At the r²SCAN level, monoclinic In2Ge2O7 shows a lattice constant a of 6.700 Å, a lattice constant b of 8.825 Å, a lattice constant c of 4.944 Å and a β of the conventional cell of 102.5 °. Measurements on it find a = 6.647, b = 8.773, c = 4.918 Å (300 K, X-ray diffraction, on the paper's own axes).
According to SevenNet-l3i5 (machine-learned potential), an O_{P} center (site 5 of 5) in ordered Ga0.625Al0.375P0.625As0.375 in Pm (1 in every 10 substituted) has a substitution energy of -1.37 eV.
At the HSE06 level, the (001) surface of Ti2NbGe6 (titanium niobium germanide) in C222 (6.7 Å slab) shows a work function of 4.31 eV.
According to r2SCAN+SOC, the (110) surface of V3W3N4 (vanadium tungsten nitride) in P4mm (6.1 Å slab) (remark: doubtful: it includes the strain energy of another functional's geometry) has a surface energy of 1.94 J/m2.
According to LDA, Ta substituting for Ti in TiNbCo4Al2 in P-4m2 (1 in 4) has a density of states within about 0.4 eV of the Fermi level of 0.876 states/eV per atom.
According to r2SCAN+rVV10, the (010) surface of FeN2 (iron nitride) in Pnnm (11.4 Å slab) has a work function of 3.84 eV.
According to LDA, Ir in R-3m has a density of states within about 0.2 eV of the Fermi level of 1.058 states/eV per atom and a mean Fermi velocity of 5.426 10⁵ m/s.
According to r2SCAN+rVV10, a Li_{i} (q = 0) center in TaW2SnS8 (tantalum tungsten tin sulfide) in Imm2 (24-site supercell, all Δμ = 0 relative to the elemental phases) (remark: doubtful: the cells may differ in a second way, such as a distortion that only some of them made, so their differences needn't come from the stated change) has a defect formation energy of -1.76 eV.
At the HSE06 level, an isolated sheet of ordered GeSe0.125S0.375Te0.5 shows a theoretical band gap of 0.99 eV.
At the HSE06 level, the (100) surface of Zr3Ta2C5 (zirconium tantalum carbide) in C2/m (14.0 Å slab) shows a theoretical band gap of 0.00 eV.
According to r²SCAN, the (11-20) surface of YCu3P2 (yttrium copper phosphide) in P-3m1 (7.9 Å slab) has a mean distance to the nearest neighbour of 2.402 Å, a distance between the film's outermost nuclei of 6.226 Å and a shortest distance between two atoms of 2.286 Å.
According to r²SCAN, a (001)-cut slab of Cr-Al compound CrAl2 (about 12 Å thick, with gallium in place of the outermost aluminum) (remark: doubtful) has a work function of 4.55 eV.
According to HSE06, MgGeO3 ilmenite has a theoretical widest gap near the Fermi level of 5.925 eV and a theoretical gap between filled and empty levels of 5.925 eV. When MgGeO3 (Pbca) is measured, the optical gap is 5.68 eV (polycrystal, 295 K, diffuse reflectance).
At the PBEsol+DMFT level, Pb substituting for Bi in Bi2CuO4 in P4/ncc (1 in 8) (remark: not the ground state) shows a largest lasting moment of a d shell in the paramagnet of 0.736 μB and a largest instantaneous moment of a d shell of 0.910 μB.
According to MACE-MPA-0 (machine-learned potential), LuCuO3 (lutetium copper oxide) in Pnma has a volume of 11.1 Å³/atom.
According to r²SCAN, a Bi_{Sn} center in SnHgCuAgS4 in I-4 (1 in every 4 substituted) has a lattice constant a of 5.761 Å, a lattice constant c of 11.22 Å, a mean distance from the doped site to its 4 nearest neighbours of 2.638 Å and a change in volume per atom of 1.512 %.
At the MVS level, a Va_{H} (q = 0) center in YC3O6H3 in R3m (cell size N_atoms = 26) shows a theoretical widest gap near the Fermi level of 2.475 eV and a theoretical gap between filled and empty levels of 2.475 eV.
According to PET-OMat-S+D3(BJ) (machine-learned potential), ordered GaTe0.5Se0.5 in Pnma has a bulk modulus of 29 GPa.
According to HSE06, the InHBr (001) surface in C2/m (17.9 Å slab) has a theoretical smallest direct gap of 2.922 eV.
According to r2SCAN-L, a C_{i} (q = 0) center in Ta-Pd compound Ta3Pd in Pm-3n (Pd-rich environment, 32 atoms per supercell) (remark: doubtful: it includes the strain energy of another functional's geometry) has a defect formation energy of 1.44 eV.
According to r²SCAN, Ni substituting for Pd (site 2 of 2) in MnFe2Co4Pd2 in P3m1 (25% Ni) has a density of states within about 0.4 eV of the Fermi level of 0.750 states/eV per atom, a spin polarisation near the Fermi level of -61.49 %, a net spin moment of the cell of 35.45 μB and a largest spin moment on one atom of 3.532 μB.
According to HSE06+D3(BJ), a Va_{S} (q = 0) center in ordered SnS0.5Se1.5 in Pmn21 (24-site supercell, all Δμ = 0 relative to the elemental phases) (remark: doubtful: it includes the strain energy of another functional's geometry) has a defect formation energy of 1.95 eV.
At the SG4 level, the (11-20) surface of HgBiAs in R3m (8.0 Å film) shows an ionization energy of 4.28 eV.
At the WC level, the (100) surface of Rb2PdH4 in P42/mnm (14.5 Å film) shows an electron affinity of 1.41 eV.